formula, symmetry, system, functional, remark, result, experiment
LaIr3Si2 (lanthanum iridium silicide), P6/mmm, at 2.5 GPa, r2SCAN, -, density of electronic states g(E) within roughly 0.2 eV on either side of the Fermi level 0.233 states/eV per atom, -
HfSSe, P3m1, "(0001)-plane biaxial strain: +2%, cell clamped out of plane", MS2, -, computed band gap 0.95 eV, -
In2GaAlS6 (indium gallium aluminum sulfide), Cm, -, PBE+D3(BJ), -, computed band gap 1.10 eV, -
ScGe2SbS5, P3m1, -, revPBE, doubtful: it includes the strain energy of another functional's geometry, ΔE_f -0.60 eV atom⁻¹, -
delta-MoN, P63mc, uniaxial strain ε = -3% along [0001], r2SCAN, -, unit-cell parameter a 5.797 Å; c 5.473 Å; volumetric mass density 9.171 g/cc; average nearest-neighbor distance 2.129 Å; min. Mo–1NN distance 2.118 Å; maximum first-shell bond length around molybdenum 2.202 Å, "unstrained MoN (hexagonal): density = 9.2 g/cm³ (298 K); unstrained MoN (hexagonal, P63mc): a = 5.725, c = 5.608 Å (superstructure cell with doubled axes)"
RePtS4 (rhenium platinum sulfide), P2/m, -, PBE+D3(BJ), -, mean distance d_avg of the 6 nearest atoms from the Re site 2.383 Å, -
intermetallic Ca3Al, Fm-3m, -, PBEsol, -, computed band gap 0.00 eV, -
Heusler TiAlRu2, -, -, LDA, -, lowest zone-centre optic mode frequency (negative when imaginary) 195.2 cm⁻¹, -
Ge2Bi2Te5, R3m, -1% biaxial strain in the (0001) plane, rev-vdW-DF2, -, (0001) out-of-plane strain 0.862 %, -
NbWO4 (niobium tungsten oxide), I-4m2, -, r2SCAN, -, unit-cell parameter a 3.983 Å; c 8.500 Å; volumetric mass density 8.392 g/cc; average nearest-neighbor distance 1.992 Å, -
Cs4ZnCl6 (cesium zinc chloride), Im-3m, uniaxial strain ε = +3% along [001], PET-OMat-S (machine-learned potential), -, energy relative to the unstrained structure 1.352 meV atom⁻¹; σ_uniaxial (tensile > 0) 0.342 GPa, -
intermetallic Eu2CdZn, P4/mmm, at 3 GPa, PBEsol, -, volume per atom 24.4 Å³ per atom, -
ilmenite CdSnO3, R-3, uniaxial strain ε = +1.6% along [0001], PET-OMAD-S+D3(BJ) (machine-learned potential), -, energy relative to the unstrained structure 1.145 meV atom⁻¹; σ_uniaxial (tensile > 0) 1.798 GPa, -
SbAgSn2Al2, P-6m2, at 1.5 GPa, LDA, doubtful, density of electronic states g(E) within roughly 0.2 eV on either side of the Fermi level 0.341 states/eV per atom, -
MnZnTe2 (manganese zinc telluride), P-4m2, -, r2SCAN, -, computed band gap 1.73 eV, "MnZnTe2 (alloy, F-43m): optical gap = 2.0 eV (UV-vis-NIR absorption edge)"
Lu, P63/mmc, -, PBEsol+SOC, -, density of electronic states g(E) within roughly 0.2 eV on either side of the Fermi level 1.646 states/eV per atom; ⟨v_F⟩ 2.908 10⁵ m/s, -
HfSnS2Se2, Pm, -, HSE06, -, computed band gap 0.00 eV, -
Pb2TiHfO6 (lead titanium hafnium oxide), Amm2, at 3 GPa, PBE, doubtful, conduction-band effective mass 1.01 mₑ, -
Ir4SiGe3, Pm, fixed Ni4SiGe3 cell, PBEsol, -, density of electronic states g(E) within roughly 0.2 eV on either side of the Fermi level 0.496 states/eV per atom, -
intermetallic Fe3Co2Mn, P4/mmm, "biaxial ε_∥ = -1%, (001) plane", MEAM (force field), -, volume per atom 11.7 Å³ per atom, -
intermetallic NiAg2, I4/mmm, -, PBEsol, -, ΔE_f 0.18 eV atom⁻¹, -
CoPt3Si4 (cobalt platinum silicide), Pm, -, AM05, doubtful: it includes the strain energy of another functional's geometry, ΔE_f -0.72 eV atom⁻¹, -
SnSSe, -, "2D sheet, fixed WSSe cell", PBE, -, density of electronic states g(E) within roughly 0.2 eV on either side of the Fermi level 0.250 states/eV per atom, -
MgZnO2, Cmmm, -, PBEsol, -, computed band gap 1.94 eV, Mg0.5Zn0.5O (alloy): band gap = 4.5 eV (film)
Hf3NbO8 (hafnium niobium oxide), P-4m2, "(001)-plane biaxial strain: +2%, cell clamped out of plane", r2SCAN, doubtful: it includes the strain energy of another functional's geometry, energy relative to the unstrained structure 30.81 meV atom⁻¹, -
FeB-type ZrGe, -, -, revTPSS, -, density of electronic states g(E) within roughly 0.2 eV on either side of the Fermi level 0.222 states/eV per atom, -
Ni-diopside (CaNiSi2O6), -, uniaxial strain ε = +1% along [001], PBE, -, unit-cell parameter a 9.890 Å; unit-cell edge length b 8.974 Å; c 5.349 Å; volumetric mass density 3.669 g/cc; average nearest-neighbor distance 1.746 Å; min. Si–1NN distance 1.608 Å, "CaNiSi2O6 (C2/c): a = 9.734, b = 8.891, c = 5.228 Å (single crystal, single-crystal X-ray diffraction, on the paper's own axes)"
grattarolaite (Fe3PO7), -, -, PBE+U, -, maximum site-projected spin moment 4.260 Bohr magnetons, "ordered moment = 4.3 μB (rhombohedral, non-centrosymmetric, powder, for Fe)"
CdPbSeTe, Pmm2, -, PBE+D3(BJ), -, conduction-band effective mass 0.27 mₑ, -
SrCoPt3As6 (strontium cobalt platinum arsenide), C2/c, -, PBE, -, ΔE_f -0.58 eV atom⁻¹, -
intermetallic NbVW2, C2/m, -, PBE, -, volumetric mass density 13.36 g/cc; average nearest-neighbor distance 2.701 Å; unit-cell parameter a 10.50 Å; unit-cell edge length b 8.957 Å; c 6.923 Å; conventional unit cell angle β 128.6 °, -
B3NAs2, Imm2, -, PBEsol, doubtful: the gap is so narrow that the bands may be crossed or inverted, computed band gap 0.03 eV, -